Computed values

Sr₃CuRuO₆ (C2/c) by SOGGA -> net magnetic moment 0.17 μB/atom
Fe₅Pb (P4/mmm) by LDA -> net magnetic moment 2.15 μB/atom
UWB4 (Cmmm), +3% biaxial strain in the (001) plane by PBEsol -> longest distance from U to its first shell of neighbours 3.204 Å, strain normal to the (001) plane -3.410 %
BaGa₂GeO₆ (R3), R3 order with 33% unlike pairs by r2SCAN -> formation energy -2.20 eV/atom
rhombohedral Ba₂BiSbO₆, +0.5% biaxial strain in the (0001) plane by PBEsol -> volume 15.6 Å³/atom; vs expt.: unstrained Ba2BiSbO6 (R-3): volume = 15.66 Å³/atom (diffraction)
Nb₅MnRh₄ (P4/mmm) by r2SCAN+rVV10 -> volume 15.3 Å³/atom
TaMo₂Si₃C₆ (P3m1) by TASK -> calculated band gap 0.00 eV
Y₄Ir₇Ge₆ (Im3̄m) by PBEsol -> bulk modulus 175 GPa
AgC2N3 (Cmcm), -1% uniaxial strain along [001] by TASK (remark: doubtful) -> hole mass (harmonic mean over directions) 1.066 m_e
CaCu₄In (F4̄3m), at 6 GPa by r2SCAN+rVV10 -> density of states within about 0.2 eV of the Fermi level 0.424 states/eV per atom
Fe₅CoPd₂Ni₂ (P4/mmm), +2% biaxial strain in the (001) plane by HSE06 (remark: doubtful: it relaxed to a cell whose proportions differ from the given one's by over 8%) -> net magnetic moment 2.15 μB/atom
Sr2Cu3O5 (Cmmm), +1.6% uniaxial strain along [100] by BEEF-vdW -> calculated band gap 0.00 eV
Ga₂Al₄AsBi₅ (P3m1) by PBEsol -> volume 30.3 Å³/atom
AlCo3 (Pm-3m), +1.5% biaxial strain in the (001) plane by SCAN -> net magnetic moment 1.13 μB/atom
Cs₂Zn₂SbP (P6̄m2) by PBEsol (remark: without LO-TO splitting) -> highest zone-center phonon frequency 243 cm-1
Pr₂Fe₂O₃Se₂ (I4/mmm), -1.5% biaxial strain in the (001) plane by HISS -> largest spin moment on one atom 3.279 μB
CoNi₆Cu₅ (Immm) by PET-OMat-S (machine-learned potential) -> volume 11.1 Å³/atom
Zr₄Co₃NiSi₄ (Pm), +1.5% shear strain between [010] and [001] by r2SCAN -> density of states within about 0.4 eV of the Fermi level 0.651 states/eV per atom, energy relative to the unstrained cell 1.322 meV/atom, shear stress 1.917 GPa
IrCu₂Al₄ (Cmmm) by MACE-MPA-0 (machine-learned potential) -> bulk modulus 150 GPa
antiperovskite Li₃SeH by LDA -> formation energy -1.05 eV/atom
NiCo₃Ag₃Cu (P4̄m2) by PET-OMat-S (machine-learned potential) -> elastic constant C11 133.6 GPa, elastic constant C12 147.5 GPa, elastic constant C13 115.5 GPa, elastic constant C33 175.8 GPa, elastic constant C44 51.11 GPa
In₃Y₄Fe₂ (P2/m) by r2SCAN -> longitudinal speed of sound in a polycrystal 4.093 km/s, transverse speed of sound in a polycrystal 2.273 km/s, elastic Debye temperature 262.3 K
Rb₂CdPbTe₄ (P4₂/mcm) by r2SCAN -> formation energy -0.69 eV/atom
Ag₂LiSbTe₄ (I4̄2m) by HSE03 -> calculated band gap 0.51 eV